Simulation summary

r²SCAN run on BaFeCoP₂ (I4̄m2) finished: a = 3.740 angstrom, unit-cell parameter c = 12.59 angstrom
GGA-PBEsol run on YFeSi (P4/nmm) finished: a = 3.987 angstrom, unit-cell parameter c = 6.463 angstrom, crystallographic density D_x = 5.586 g/cm^3, average nearest-neighbor distance = 2.485 angstrom, closest atom–atom distance = 2.301 angstrom; vs measured: c = 6.8 Å (powder)
r²SCAN run on cubic BaNbO₃, substitutional hafnium impurity at the niobium site (Hf_Nb), 1-in-8 replacement finished: a = 4.109 angstrom, mean distance between the dopant and its 6 nearest neighbours = 2.075 angstrom, change in average atomic volume = 0.697 %
r²SCAN run on titanium (P6/mmm), niobium substitutional (Nb_Ti) (11-fold site), 1-in-48 replacement finished: a = 4.574 angstrom, unit-cell parameter c = 2.821 angstrom, mean distance between the dopant and its 11 nearest neighbours = 2.881 angstrom, change in average atomic volume = 0.173 %
r²SCAN run on MgFe₄Sn₆ (I4̄2m) finished: a = 6.811 angstrom, unit-cell parameter c = 9.530 angstrom, crystallographic density D_x = 7.211 g/cm^3, average nearest-neighbor distance = 2.596 angstrom, closest atom–atom distance = 2.439 angstrom
r²SCAN run on δ-hafnium nitride, substitutional chlorine impurity at the nitrogen site (Cl_N), 1-in-27 replacement finished: a = 4.553 angstrom, mean distance between the dopant and its 6 nearest neighbours = 2.517 angstrom, change in average atomic volume = 1.899 %
GGA-PBEsol run on PuGe₃ (P4/mmm), substitutional yttrium impurity at the plutonium site (Y_Pu), 1-in-8 replacement finished: a = 4.199 angstrom, unit-cell parameter c = 4.148 angstrom, mean distance between the dopant and its 12 nearest neighbours = 2.978 angstrom, change in average atomic volume = 0.643 %
GGA-PBEsol run on Ge₅S₂SeTe₂ (P1) finished: a = 3.955 angstrom, cell parameter along the b axis = 4.135 angstrom, unit-cell parameter c = 14.53 angstrom
r²SCAN run on La₂Pt₄InSi₃ (C222), substitutional zinc impurity at the silicon site (Zn_Si) (4-fold site), 1-in-9 replacement finished: a = 6.096 angstrom, cell parameter along the b axis = 6.176 angstrom, unit-cell parameter c = 10.32 angstrom, mean distance between the dopant and its 4 nearest neighbours = 2.799 angstrom, change in average atomic volume = 0.498 %
r²SCAN run on Cd4SnGeO8 (F-43m) finished: a = 9.042 angstrom
r²SCAN run on TaW₆Al (P4/mmm), substitutional zinc impurity at the aluminum site (Zn_Al), 1-in-4 replacement finished: a = 4.486 angstrom, unit-cell parameter c = 6.355 angstrom, mean distance between the dopant and its 8 nearest neighbours = 2.735 angstrom, change in average atomic volume = -0.067 %
r²SCAN run on Ag₃Al₅ (P4/mmm) finished: a = 2.846 angstrom, unit-cell parameter c = 16.16 angstrom, crystallographic density D_x = 5.819 g/cm^3, average nearest-neighbor distance = 2.813 angstrom, closest atom–atom distance = 2.806 angstrom
GGA-PBEsol run on PbSe₂ (I4/mcm, No. 140), Er incorporated on the Pb sublattice, substituted fraction x = 1/8 finished: a = 6.355 angstrom, unit-cell parameter c = 7.665 angstrom, mean distance between the dopant and its 8 nearest neighbours = 2.986 angstrom, change in average atomic volume = -1.490 %
r²SCAN run on Pt7Cu (Fm-3m), Al substituting for Cu, 1 in 4 finished: a = 7.812 angstrom, mean distance between the dopant and its 12 nearest neighbours = 2.756 angstrom, change in average atomic volume = 0.256 %
r²SCAN run on PdSi2 (Pnnm) finished: a = 5.762 angstrom, cell parameter along the b axis = 5.952 angstrom, unit-cell parameter c = 2.769 angstrom, crystallographic density D_x = 5.684 g/cm^3, average nearest-neighbor distance = 2.398 angstrom, mean interatomic distance between palladium and its 8 nearest neighbouring atoms = 2.546 angstrom
GGA-PBEsol run on Sn₃Ge₄Se₂Te₅ (Cm) finished: a = 7.304 angstrom, cell parameter along the b axis = 4.217 angstrom, unit-cell parameter c = 24.45 angstrom
r²SCAN run on MgLa₁₂In₃ (P4/mmm), substitutional hafnium impurity at the lanthanum site (Hf_La) (site 2 of 5), 8.33% Hf substitution finished: a = 5.074 angstrom, unit-cell parameter c = 19.91 angstrom, mean distance between the dopant and its 12 nearest neighbours = 3.465 angstrom, change in average atomic volume = -2.780 %
r²SCAN run on LaCu4Al8 (C2/m), Zn substituting for Al (14-fold site), 1 in 16 finished: a = 10.22 angstrom, cell parameter along the b axis = 8.843 angstrom, unit-cell parameter c = 5.138 angstrom, mean distance between the dopant and its 14 nearest neighbours = 2.886 angstrom, change in average atomic volume = -0.283 %
r²SCAN run on niobium, aluminum substitutional (Al_Nb), 1-in-32 replacement finished: a = 3.298 angstrom, mean distance between the dopant and its 8 nearest neighbours = 2.860 angstrom, change in average atomic volume = -0.590 %
r²SCAN run on Ca5Zn2Al (Fmmm) finished: a = 11.20 angstrom, cell parameter along the b axis = 11.20 angstrom, unit-cell parameter c = 15.22 angstrom
HSE run on corundum-type indium oxide, substitutional copper impurity at the indium site (Cu_In), 25% Cu substitution finished: a = 5.362 angstrom, unit-cell parameter c = 14.21 angstrom, mean distance between the dopant and its 6 nearest neighbours = 2.016 angstrom, change in average atomic volume = -7.006 %
r²SCAN run on In₃AlAs₂Sb₂ (R3m) finished: a = 4.402 angstrom, unit-cell parameter c = 43.36 angstrom
r²SCAN run on IrSn₂ (Fm3̄m), substitutional antimony impurity at the tin site (Sb_Sn), 1-in-16 replacement finished: a = 6.369 angstrom, mean distance between the dopant and its 4 nearest neighbours = 2.736 angstrom, change in average atomic volume = 0.328 %
r²SCAN run on CdZn₄S₄Se (I4̄m2), substitutional iodine impurity at the selenium site (I_Se), 1-in-5 replacement finished: a = 3.927 angstrom, unit-cell parameter c = 28.16 angstrom, mean distance between the dopant and its 4 nearest neighbours = 2.768 angstrom, change in average atomic volume = 2.125 %